DFT (LDA) predicts that hexagonal MoRu (No. 187) has a density of states within about 0.2 eV of the Fermi level of 0.886 states/eV per atom and a mean Fermi velocity of 5.216 10⁵ m/s.
DFT-r2SCAN gives rhombohedral ScTaPd₂Ge₂ (No. 160) (remark: doubtful: it includes the strain energy of another functional's geometry) a formation energy of -0.62 eV/atom.
PET-MAD-S 1.6 (machine-learned potential) gives trigonal Nb₂W₂Se₅Te₃ (No. 156) (remark: doubtful: it includes the strain energy of another functional's geometry) a formation energy of -0.59 eV/atom.
DFT-PBE predicts that beta-Ni₃Sb (No. 225) has a formation energy of -0.11 eV/atom. In experiments on Ni3Sb (δ, Pmmn), the formation enthalpy is -75.3 kJ/mol.
DFT-PBEsol predicts that orthorhombic TaNbMo₂ (No. 35) has a volume of 16.4 Å³/atom.
GFN1-xTB (tight binding) gives trigonal CoNi₂Si₆ (No. 164) a volume of 14.4 Å³/atom.
PW91 predicts that hexagonal rubidium nickel chloride (RbNiCl₃) (No. 194) has a largest spin moment on one atom of 1.483 μB. In the lab, it shows an ordered moment of 1.6 μB (for Ni, extrapolated to 0 K).
DFT-PBEsol predicts that Mn2SeTe (P-4m2) (on the lattice of Cd2SeTe) has a mean distance to the nearest neighbour of 2.690 Å and a mean distance from the Mn site to its 4 nearest neighbours of 2.729 Å.
DFT-PBEsol predicts that L21 Ni₂ZnGe has a bulk modulus of 176 GPa.
TPSS gives Pt3PdGeSi3 (Pm) (-1% biaxial strain in the (100) plane) a calculated band gap of 0.00 eV.
PW91 predicts that orthorhombic Zn₄SSe₃ (No. 25) has a calculated band gap of 0.00 eV.
DFT-PBE gives orthorhombic tantalum pentoxide (Ta₂O₅) (No. 25) a volume of 12.5 Å³/atom. As measured, Ta2O5 (Pmmm) has a volume of 12.73 Å³/atom (diffraction).
DFT-r2SCAN predicts that Sr2MnO4 (I4/mmm) (remark: not the ground state) has a magnetic moment of 0.43 μB/atom.
DFT-HSE06 predicts that trigonal GaAlN₂ (No. 156) has a calculated smallest direct gap of 4.218 eV.
PBE+U gives trigonal K₆TiCr₂F₁₈ (No. 150) a volume of 19.3 Å³/atom.
DFT-r2SCAN predicts that rhombohedral Sc₂YGa₂N₅ (No. 160) has a formation energy of -1.29 eV/atom.